Formula  Symmetry  Case  Functional  Result  lab value
ZnGa2GeN4  Pmn21  -  G₀W₀@r²SCAN (with r²SCAN's spin-orbit coupling added)  calculated least direct gap by G0W0 with spin-orbit coupling 3.48 eV; calculated excess of the least direct gap over the band gap by G0W0 with spin-orbit coupling 0.00 eV  -
Ag5Au3  Cmmm  -  Meep, on r²SCAN  wire-grid extinction ratio at 193 nm 9.7 dB; wire-grid transmittance at 193 nm 23 %  -
Li3AlH6  R-3  -  r2SCAN  bulk modulus 37 GPa  bulk modulus = 32 GPa (powder, synchrotron X-ray diffraction in a diamond anvil cell)
SrHg2In2  I4/mmm  -  r²SCAN+rVV10  shear modulus 20 GPa; Young's modulus 54 GPa  -
GeSiSe3  P21/c  -  HSE06  calculated band gap 1.69 eV  -
ZnSiO3  Cmme  -  HSE06  volume 14.0 Å³ per atom  ZnSiO3 (C2/c): volume = 11.05 Å³/atom (diffraction)
GePN3  P21  -  HSE06  formation energy -0.21 eV per atom  -
Ca4Nb2O9  P-3c1  -  r2SCAN  density 4.04 g/cm³; energy above competing phases 11 meV/atom; cohesive energy 6.34 eV/atom  -
Zr2Ge  I4/mcm  (101) surface  PBEsol  work function 3.47 eV  -
BaPd2Sb2  P4/nmm  -  r2SCAN  volume 24.6 Å³ per atom  -
Mg3Al14O24  Cm  -  HSE06, without spin-orbit coupling  calculated band gap in the photodiode 6.44 eV  -
CdAlSbTe  R3m  -  ensemble Monte Carlo (on r²SCAN's valleys corrected by HSE06)  fall of the electrons' velocity between the field of its maximum and twice that field 23 %; maximum drift velocity of electrons 1.30 10⁷ cm/s; field at which electrons reach 90% of their maximum velocity 6.4 kV/cm; electron mobility along the field by Monte Carlo 2200 cm²/(V s); field at the electrons' peak velocity 8.8 kV/cm; mean energy of electrons at 100 kV/cm 0.543 eV  -